Computed values

At the r²SCAN+rVV10 level, monoclinic Na2AgUSe4 (P2/m) shows an atomic volume of 24.1 Å³ per atom.
According to r²SCAN, cubic TiVMoCo (F-43m) has an atomic volume of 13.6 Å³ per atom.
At the r²SCAN+rVV10 level, C5H4O4N2 (P21) shows an atomic volume of 9.8 Å³ per atom. As measured, it has a volume of 10.71 Å³/atom (293 K, diffraction).
At the r²SCAN+U level, MnAuO3 (P21/m) shows an atomic volume of 13.0 Å³ per atom.
According to r²SCAN+rVV10, orthorhombic Rb2NiFeS4 (Fddd) has an atomic volume of 25.5 Å³ per atom.
According to r²SCAN, monoclinic Li2CuAs2 (C2/m) has an atomic volume of 16.6 Å³ per atom.
At the r²SCAN level, tetragonal K3GeF7 (P4/mbm) shows an atomic volume of 15.3 Å³ per atom.
At the r²SCAN level, Sr4SnBi (P4/mmm) shows an atomic volume of 42.3 Å³ per atom.
According to r²SCAN, orthorhombic Rb2Li3GaS4 (Ibam) has an atomic volume of 22.2 Å³ per atom.
According to r²SCAN, tetragonal Sr2AgAu4Ga3 (P-4m2) has an atomic volume of 21.8 Å³ per atom.
At the r²SCAN level, ScRh4Zn8 (I4/mmm) shows an atomic volume of 15.1 Å³ per atom.
At the r²SCAN level, rhombohedral CaLa2ZrO6 (R3) shows an atomic volume of 15.0 Å³ per atom.
According to r²SCAN, Ca5PdGa2 (I4/mcm) has an atomic volume of 28.0 Å³ per atom.
According to r²SCAN+U, monoclinic Ag2VF6 (P21/c) has an atomic volume of 13.6 Å³ per atom.
According to r²SCAN+rVV10, Rb2SiCl6 (Fm-3m) has an atomic volume of 25.6 Å³ per atom.
At the r²SCAN+rVV10 level, orthorhombic Co2Te2BrCl (Pmm2) shows an atomic volume of 22.3 Å³ per atom.
According to r²SCAN, tetragonal La2Sc2Si2C (I4/mmm) has an atomic volume of 22.9 Å³ per atom.
According to r²SCAN+rVV10, trigonal V5S8 (pentavanadium octasulfide) (P312) has an atomic volume of 16.1 Å³ per atom.
According to r²SCAN, triclinic Rb7NaBe2O6 (P-1) has an atomic volume of 19.2 Å³ per atom.
According to r²SCAN, Y5TaRu6 (Immm) has an atomic volume of 18.8 Å³ per atom.
At the r²SCAN+rVV10 level, monoclinic La6BiAs3Te2 (C2/m) shows an atomic volume of 31.9 Å³ per atom.
At the r²SCAN+rVV10 level, orthorhombic Ba2LaGeS5 (Cmc21) shows an atomic volume of 27.5 Å³ per atom.
According to r²SCAN, monoclinic Ca2Pd2In3 (C2/m) has an atomic volume of 22.9 Å³ per atom.
At the r²SCAN level, Sc3IrGa5 (P-62m) shows an atomic volume of 17.4 Å³ per atom.